DFT results

Task: estimate the rVV10 result for C14H20MnN2O10 in P-1.
Answer: volume 9.0 Å³ per atom
When it is measured, the volume is 9.37 Å³/atom (295 K, diffraction).